First-principles data

AM05 predicts that AgCoBa₂N (No. 123) has a density of states within about 0.4 eV of the Fermi level of 0.519 states/eV per atom. PBEsol gives NbTaN (No. 164) a resistivity times mean free path, ρλ (in the basal plane) of 10.90 10⁻¹⁶ Ω m², a resistivity times mean free path, ρλ (along c) of 10.36 10⁻¹⁶ Ω m², a Poisson's ratio (Hill average) of 0.295, a longitudinal speed of sound in a polycrystal of 6.059 km/s, a transverse speed of sound in a polycrystal of 3.266 km/s and an elastic Debye temperature of 457.9 K. PET-MAD-S 1.6 (machine-learned potential) gives NaZnSb (P-6m2) a shear modulus (Hill average) of 15.11 GPa, a Young's modulus (Hill average) of 39.21 GPa, an elastic constant C11 of 102.5 GPa, an elastic constant C12 of 35.83 GPa, an elastic constant C13 of 3.65 GPa and an elastic constant C33 of 40.96 GPa. DD-RSH-CAM predicts that K₃ClBr₂ (No. 164) (at 1.5 GPa) has a theoretical smallest direct gap of 8.109 eV. r2SCAN+D4+SOC gives Hg4MgZnSeTe5 (Cm) (remark: doubtful: it includes the strain energy of another functional's geometry) an energy of mixing from Hg4Zn2SeTe5 and Hg4Mg2SeTe5 in the Cm structure of -10.31 meV/atom. PBEsol predicts that ZrLiCsF₆ (No. 149) has a static dielectric constant of 6.5. Experiment gives unstrained Se (P3221) a smallest direct gap of 1.95 eV (at an unstated temperature). LDA predicts that t-selenium (-2.25% biaxial strain in the (10-10) plane) has a theoretical smallest direct gap of 1.691 eV. HSE06 gives ZrBi₂SrO₆ (No. 148) a theoretical smallest direct gap of 3.915 eV. PBEsol gives CdZn₅S₄Te₂ (No. 8) a transverse speed of sound in a polycrystal of 2.317 km/s and an elastic Debye temperature of 272.9 K. r²SCAN gives Co₂YB₂ (No. 139) a phonon-limited resistivity at 300 K of 12.5 μΩ cm. PET-OMat-S (machine-learned potential) predicts that ordered Sn₀.₂₅Si₀.₂₅Ge₀.₅ (No. 156) (+3% biaxial strain in the (0001) plane) has an energy relative to the unstrained cell of 17.93 meV/atom and a mean in-plane stress, positive in tension of 3.442 GPa. r²SCAN predicts that HfAuZn (P-6m2) has a phonon-limited resistivity at 300 K of 39.1 μΩ cm.